LAK gives TaW3 (Cmmm) a volume of 16.7 Å³/atom.
PET-MAD-S 1.6 (machine-learned potential) gives CdZn2Te3 (P3m1) (+1% uniaxial strain along [1-100]) a volume of 30.8 Å³/atom.
r²SCAN gives LaIrGe (I41md) a volume of 22.7 Å³/atom.
PET-OMAD-S+D3(BJ) (machine-learned potential) gives WMoS2Se2 (P-6m2) (under biaxial strain of -3% in the (0001) plane) a volume of 16.8 Å³/atom.
MACE-MPA-0 (machine-learned potential) gives MgHfSi2O7 (C2) (+1.5% strain applied along the [010] axis) a volume of 11.9 Å³/atom.
rVV10 gives WSnTe4 (P3m1) a volume of 30.3 Å³/atom.
SevenNet-0 (machine-learned potential) gives SrCa6Sn (P4/mmm) a volume of 38.3 Å³/atom.
r²SCAN gives GeSnO4 (P63mc) a volume of 24.4 Å³/atom.
GGA-PBEsol predicts that CdPbSTe (P3m1) has a volume of 32.7 Å³/atom.
PBE+D3(BJ) predicts that α-SnO (P4/nmm) has a volume of 17.5 Å³/atom. Experimentally, SnO (P4/nmm) has a volume of 17.48 Å³/atom (diffraction).
PBE+U predicts that TmGd2Pd4Ge4 (Immm) has a volume of 19.2 Å³/atom.
GGA-PBEsol predicts that Ga2AlAs3 (Imm2) (under biaxial strain of +4.5% in the (001) plane) has a volume of 24.0 Å³/atom.
rigid-ion Morse (force field) gives ordered Mg0.5Zn0.5O (Cm) (under biaxial strain of +0.5% in the (010) plane) a volume of 11.9 Å³/atom.
GGA-PBEsol predicts that BaSnNb2O6 (P4/mmm) has a volume of 13.3 Å³/atom.
MACE-MPA-0 (machine-learned potential) predicts that NaLiBi2O6 (R3) has a volume of 13.1 Å³/atom.
GGA-PBE predicts that Ti2NbAl5 (Pmm2) (under biaxial strain of -1% in the (100) plane) has a volume of 16.0 Å³/atom.
MACE-MPA-0 (machine-learned potential) gives PbAl2HfO6 (P4/mmm) a volume of 10.5 Å³/atom.
EAM (force field) gives Fe3Co2 (Fmmm) a volume of 11.5 Å³/atom.
GFN1-xTB (tight binding) predicts that WSSe (P-6m2) has a volume of 17.9 Å³/atom.
PBE+D3(BJ) predicts that WMo2VS8 (Pmm2) (under biaxial strain of +3% in the (001) plane) has a volume of 17.9 Å³/atom.
PET-OMat-S (machine-learned potential) gives tetragonal Ruddlesden-Popper Sr3Hf2O7 a volume of 14.9 Å³/atom.
GGA-PBE gives rocksalt SiC (under biaxial strain of +3% in the (001) plane) a volume of 8.6 Å³/atom. In experiments on unstrained SiC (R3m), the volume is 10.34 Å³/atom (diffraction).
LAK predicts that Ni2SeO (P4/mmm) (at a pressure of 2.5 GPa) (remark: doubtful) has a volume of 13.6 Å³/atom.
GGA-PBEsol predicts that LiSbS2 (R3m) has a volume of 24.5 Å³/atom.
GFN1-xTB (tight binding) gives ordered In0.25Al0.75As (P-43m) (+0.75% strain applied along the [001] axis) a volume of 22.6 Å³/atom.
GFN1-xTB (tight binding) gives MoSSe (P-3m1) (remark: doubtful: it relaxed to a cell whose proportions differ from the given one's by over 8%) a volume of 19.1 Å³/atom.
GGA-PBE gives PbTiO3 (Pm-3m) (at 20 GPa) a volume of 11.4 Å³/atom. In experiments on PbTiO3 (P4mm) at ambient pressure, the volume is 12.63 Å³/atom (diffraction).
r²SCAN predicts that ordered Cd0.5Zn0.5O (P3m1) (under biaxial strain of -1.5% in the (0001) plane) has a volume of 13.8 Å³/atom.
MACE-MPA-0 (machine-learned potential) gives K2PbSiTe4 (C2/m) (under biaxial strain of +1.5% in the (001) plane) a volume of 34.8 Å³/atom.
PET-MAD-S 1.6 (machine-learned potential) gives ordered PbSe0.5Te0.5 (R-3m) (at a pressure of 2 GPa) a volume of 31.0 Å³/atom.
GGA-PBE gives ordered Sn0.25Si0.75O2 (C2) (under biaxial strain of -2% in the (001) plane) a volume of 15.8 Å³/atom.
GGA-PBE predicts that NaLi2F3 (I4/mmm) (-2% strain applied along the [001] axis) has a volume of 10.1 Å³/atom.